Calculated properties

Formula, Space group, Case, Method, Remark, Result, lab value
PbHfO2S, P4/mmm, at 9 GPa, PET-OMat-S (machine-learned potential), -, atomic volume 16.5 Å³/atom, -
ordered Ga0.5Al0.5N, P3m1, -, GGA-PBE, -, lowest Γ-point phonon frequency excluding acoustic modes (imaginary reported as negative) 182.8 cm⁻¹; one-third of the trace of the high-frequency dielectric tensor 5.159; orientationally averaged refractive index in the long-wavelength limit 2.271; double refraction (n_e − n_o) 0.037, "Ga0.5Al0.5N (alloy, P63mc): electronic permittivity 4.4 (film, in the basal plane, infrared ellipsometry)"
LaB6, Pm-3m, on the lattice of YB6, r²SCAN, -, DOS within ~0.2 eV of E_F 0.115 states/eV per atom; polycrystalline shear modulus in the Voigt-Reuss-Hill approximation 153.3 GPa; isotropic Young's modulus in the Voigt–Reuss–Hill (VRH) scheme 370.9 GPa; elastic tensor component C11 556.1 GPa; elastic tensor component C12 40.92 GPa; elastic tensor component C44 106.9 GPa, "unstrained LaB6 (Pm-3m): Young's modulus 479 GPa (298 K), C11 453.3 GPa (single crystal, 300 K, sound velocity), C12 18.2 GPa (single crystal, 300 K, sound velocity), C44 84 GPa (single crystal, 200 K, ultrasonic)"
Hf2GeSiO8, I-4, biaxially strained by -1.5% in the (110) plane, GGA-PBE, doubtful, strain energy 5.689 meV atom⁻¹, -